Simulation summary

Y$_6$ScGaN$_8$ in P2/m, -3% (001) biaxial strain; DFT-PBEsol; volume 12.8 Å³/atom
Ti$_4$Mn$_3$Fe in I4/mmm, ε_[001] = +1.6%, uniaxial; SevenNet-0 (machine-learned potential); volume 13.3 Å³/atom
Hf$_3$Zr$_2$C$_4$N in R3m; DFT-PBEsol; volume 12.3 Å³/atom
C$_6$H$_3$F$_5$O$_3$Se in P$\bar{1}$, under an applied pressure of 1.5 GPa; optPBE-vdW; volume 10.7 Å³/atom
ScWO$_4$ in I4$_1$/a; DFT (r2SCAN); volume 11.0 Å³/atom
ordered Ga$_{0.75}$Al$_{0.25}$P in Cm; SevenNet-0+D3(BJ) (machine-learned potential); volume 20.2 Å³/atom
Nb$_3$MoC$_2$N$_2$ in P3m1; SCAN; volume 10.6 Å³/atom
TiTaFeNi in F$\bar{4}$3m; DFT-PBEsol; volume 13.4 Å³/atom
Ba$_2$RuNbO$_6$ in I4/mmm; DFT-PBEsol; volume 13.1 Å³/atom
Ta$_5$W$_4$Co in P4/mmm; PET-OMat-S (machine-learned potential); volume 16.6 Å³/atom
PbSnMgSe$_3$ in I4mm; BEEF-vdW; volume 27.7 Å³/atom
ordered Y$_2$S$_{0.5}$Se$_{2.5}$ in C2/m; DFT (r2SCAN); volume 28.3 Å³/atom
PoBiBr in P3m1, ε_[11$\bar{2}$0] = +3%, uniaxial; r²SCAN+rVV10; volume 36.1 Å³/atom
NaBe4As3 in P4/mmm; CHGNet 0.3.0 (machine-learned potential); volume 16.0 Å³/atom
Al$_2$SSe$_2$ in Cc, ε_[001] = -0.5%, uniaxial; DFT (r2SCAN); volume 24.2 Å³/atom
PtPdSi2 in P21/m, +1.2% biaxial strain in the (010) plane; DFT-PBEsol; volume 14.9 Å³/atom
C$_6$Al$_2$Cl$_{10}$N$_2$S$_4$ in P$\bar{1}$, under an applied pressure of 2 GPa; PET-OMAD-S+D3(BJ) (machine-learned potential); volume 18.5 Å³/atom; vs experiment: C6Al2Cl10N2S4 (P-1) at ambient pressure: volume = 22.63 Å³/atom (293 K, diffraction)
arsenic(III) oxide (As$_2$O$_3$) in R3m; HSE06+D3; volume 18.5 Å³/atom; vs experiment: As2O3 (P21/c): volume = 15.41 Å³/atom (diffraction)
HfPt$_8$ in I4/mmm; r²SCAN-L; volume 16.0 Å³/atom
C$_{10}$H$_{12}$N$_2$ in P2$_1$/c, under an applied pressure of 1 GPa; rVV10; volume 8.0 Å³/atom; vs experiment: C10H12N2 (P21/c) at ambient pressure: volume = 9.28 Å³/atom (298 K, diffraction)
ZnSbP in P3m1; hybrid DFT (HSE06); volume 20.2 Å³/atom
C$_2$N$_2$S$_3$ in Pnma; rVV10; volume 18.8 Å³/atom; vs experiment: volume = 19.37 Å³/atom (diffraction)
Ga$_3$BP$_2$Sb$_2$ in Cm; DFT-PBEsol (remark: doubtful: it relaxed to a cell whose proportions differ from the given one's by over 8%); volume 21.5 Å³/atom
V4Pd in Fmmm; DFT-PBEsol; volume 13.3 Å³/atom